{"formula": "SrYMg4Pt2", "sg": "Pm", "xc": "HSE06", "calculated band gap [eV]": 0.00}
{"formula": "Mg3TiCo4", "sg": "P4/mmm", "xc": "r²SCAN", "calculated band gap [eV]": 0.00}
{"formula": "Co2Ni3", "sg": "C2/m", "xc": "PBEsol+DMFT", "calculated band gap [eV]": 0.00}
{"formula": "Bi3SbS2Se2Te2", "sg": "Cm", "xc": "HSE06+D3(BJ)", "calculated band gap [eV]": 0.44}
{"formula": "IrCo4", "sg": "I4/m", "xc": "PBEsol+SOC", "calculated band gap [eV]": 0.00}
{"formula": "SrMgAl4", "sg": "P6/mmm", "case": "(10-10) surface, 8.0 Å film", "xc": "HSEsol", "calculated band gap [eV]": 0.00}
{"formula": "SrPt2GaGe", "sg": "P4/nmm", "case": "(100) surface plane, 4.3 Å thick film", "xc": "TM", "calculated band gap [eV]": 0.00}
{"formula": "ZnGeO3", "sg": "Pnma", "case": "(001) surface, 7.5 Å film", "xc": "r²SCAN", "calculated band gap [eV]": 2.01}
{"formula": "TiIrSi", "sg": "Pnma", "xc": "HSE06", "calculated band gap [eV]": 0.00}
{"formula": "Cu2SiSe4", "sg": "I-42m", "case": "(101) surface plane, 4.7 Å thick film", "xc": "HSE06", "calculated band gap [eV]": 0.00}
{"formula": "CaNi4Si2", "sg": "I4/mcm", "case": "(101) surface plane, 12.7 Å thick film", "xc": "MGGAC", "calculated band gap [eV]": 0.00}
{"formula": "YGe2NbO6", "sg": "Amm2", "case": "(010) surface plane, 6.2 Å thick film", "xc": "HSE06", "calculated band gap [eV]": 3.99}
{"formula": "Ta2ReS5Se", "sg": "Cm", "xc": "r2SCAN+rVV10", "calculated band gap [eV]": 0.00}
{"formula": "PtAg2Hg2Cu3", "sg": "Pmmm", "xc": "LDA", "calculated band gap [eV]": 0.00}
{"formula": "Ta2VFe", "sg": "Fm-3m", "case": "(110) surface, 8.7 Å film", "xc": "HISS", "calculated band gap [eV]": 0.00}
{"formula": "WInO4", "sg": "Cmmm", "xc": "HSEsol", "calculated band gap [eV]": 0.00}
{"formula": "CoNiGe", "sg": "Pmc21", "case": "(100) surface, 9.4 Å film", "xc": "HSE06", "calculated band gap [eV]": 0.00}
{"formula": "Nb4N5", "sg": "I4/m", "case": "(110) surface, 9.7 Å film", "xc": "HSE06", "calculated band gap [eV]": 0.00}
{"formula": "ordered In0.5Ga0.5AlBP3", "sg": "P1", "xc": "WC", "calculated band gap [eV]": 0.67}
{"formula": "In4GaAs5", "sg": "I-4", "xc": "HISS", "calculated band gap [eV]": 0.82, "experiment": "In0.8Ga0.2As (alloy, zinc blende, F-43m): band gap 0.51 eV (film, 300 K, photoluminescence)"}
{"formula": "Pt3GeBi5", "case": "(10-10) thin film, slab thickness of about 11 Å, indexed in the ordered cell, Bi atoms nearest the surface replaced with Sb", "xc": "HSE06", "calculated band gap [eV]": 0.00}
{"formula": "CrAsTe", "sg": "Pca21", "case": "(100) surface plane, 9.4 Å thick film", "xc": "PBEsol", "remark": "doubtful: the gap is so narrow that the bands may be crossed or inverted", "calculated band gap [eV]": 0.07}
{"formula": "GdOCl", "sg": "P4/nmm", "case": "(100) surface, 5.8 Å film", "xc": "PBEsol+SOC", "calculated band gap [eV]": 2.28}
{"formula": "KGdS2", "sg": "R-3m", "case": "(11-20) surface, 4.0 Å film", "xc": "HSE06", "calculated band gap [eV]": 3.78, "experiment": "KGdS2 (R-3m): band gap 3.76 eV (doped, band edge in photoluminescence excitation)"}